First-principles data

When lonsdaleite-type Sn (-1% biaxial strain in the (11-20) plane) is calculated with DFT (PBE), the density of states within about 0.2 eV of the Fermi level is 0.053 states/eV per atom, the energy relative to the unstrained cell is 1.840 meV/atom and the mean in-plane stress, positive in tension is -0.773 GPa.

We ran MACE-MPA-0+D3(BJ) (machine-learned potential) on Cd2SSe (#156) (+2.25% biaxial strain in the (11-20) plane, other dimensions held) and found that its energy relative to the unstrained cell is 9.131 meV/atom and its mean in-plane stress, positive in tension is 2.287 GPa.

We ran DFT (r2SCAN) on a sheet of GaS (on the lattice of GaSe) and found that its mean distance to the nearest neighbour is 2.389 Å, its height between the outermost atoms is 4.424 Å and its mean distance from the S site to its 3 nearest neighbours is 2.389 Å.

We ran DFT (PBE) on Al6SiGe (P-6m2) and found that its volume is 17 Å³ per atom.

We ran DFT (PBEsol) on Li2CuBi (#225) (at 16 GPa) and found that its lattice constant a is 5.960 Å, its density is 8.988 g/cm³, its mean distance to the nearest neighbour is 2.581 Å, its shortest distance from Li to its first shell of neighbours is 2.581 Å, its longest distance from Li to its first shell of neighbours is 2.581 Å and its change in volume is -19.47 %.

When LiBiZr2O6 (#123) is calculated with revPBE (remark: doubtful: it includes the strain energy of another functional's geometry), the energy of formation is -2.4 eV per atom.

When GaAl6N7 (#160) (at 5 GPa) is calculated with PBE+D3, the mean electron mass is 0.38 electron masses.

We ran DFT (PBEsol) on SrHfBi2Sb4 (#123) (+3% biaxial strain in the (001) plane, other dimensions held) and found that its energy relative to the unstrained cell is 16.00 meV/atom and its mean in-plane stress, positive in tension is 3.047 GPa.

When Sr2ZrTiO6 (#225) is calculated with DFT (PBEsol), the lowest optical phonon at the zone centre (negative if imaginary) is -143.5 cm⁻¹, the mean electronic relative permittivity is 5.351, the long-wavelength refractive index (mean over directions) is 2.313 and the birefringence (extraordinary less ordinary index) is 0.000.

We ran DFT (PBE) on Zr3Nb3C2N4 (#99) (+3% biaxial strain in the (001) plane) and found that its strain normal to the (001) plane is -1.153 %.

We ran DFT (PBE) on CsPbCl2Br perovskite (#123) (-2% uniaxial strain along [100]) (remark: without LO-TO splitting) and found that its top optical phonon is 134 cm⁻¹.

When B5AlN6 (#157) is calculated with vdW-DF-cx, the hole mass (harmonic mean over directions) is 0.748 m_e.

When SnSiO4 (P2) is calculated with DFT (PBEsol), the lowest optical phonon at the zone centre (negative if imaginary) is 62.21 cm⁻¹.

We ran PET-OMat-S (machine-learned potential) on HfRu2VO8 (#115) (remark: without LO-TO splitting) and found that its top optical phonon is 650 cm⁻¹.

When Ga2SeS (#186) (-1% uniaxial strain along [1-100]) is calculated with PBE+D3(BJ), the lattice constant a is 3.654 Å, the lattice constant c is 15.72 Å, the density is 4.548 g/cm³, the mean distance to the nearest neighbour is 2.401 Å, the shortest distance from Ga to its first shell of neighbours is 2.360 Å and the longest distance from Ga to its first shell of neighbours is 2.447 Å.

When As3N5 (Imm2) is calculated with DFT (r2SCAN), the mean electron mass is 0.26 electron masses.

When TiTaNb2N4 (#156) (-3% biaxial strain in the (0001) plane) is calculated with PET-MAD-S 1.6 (machine-learned potential), the energy relative to the unstrained cell is 41.99 meV/atom and the mean in-plane stress, positive in tension is -22.79 GPa.

When MoCo2 (#227) (-0.75% uniaxial strain along [001]) is calculated with DFT (LDA) (remark: doubtful), the energy relative to the unstrained cell is 0.643 meV/atom and the uniaxial stress, positive in tension is -2.498 GPa.

When cubic perovskite RbCdF3 (+0.75% shear strain between [001] and [110]) is calculated with DFT (PBE), the calculated smallest direct gap is 4.732 eV.

We ran DFT (PBEsol) on LaLuAl2O6 (#164) and found that its mean electron mass is 0.37 electron masses.

We ran DFT (PBEsol) on Mg3Zn2S5 (I4/mmm) and found that its mean electron mass is 0.60 electron masses.

When Pb2SbNbO6 (#38) (+1.6% biaxial strain in the (001) plane) is calculated with DFT (PBEsol), the energy relative to the unstrained cell is 4.905 meV/atom and the mean in-plane stress, positive in tension is 3.356 GPa.

We ran DFT (LDA) on tetragonal PbTiO3 (P4mm) and found that its volume is 12 Å³ per atom. Experimentally, it has a volume of 12.62 Å³/atom (298 K, diffraction).

When NbTaP2 (#187) (-2% uniaxial strain along [1-100]) is calculated with DFT (PBE), the volume is 16 Å³ per atom.